Calculated properties

| Crystal | Symmetry | Method | Mean atomic volume [Å3/atom] | experimental value |
|---|---|---|---|---|
| monoclinic NdScI₃ | C2/m | r²SCAN+rVV10 | 36 | - |
| orthorhombic ZrBi | Cmcm | r²SCAN | 25 | volume 24.80 Å³/atom (293 K, diffraction) |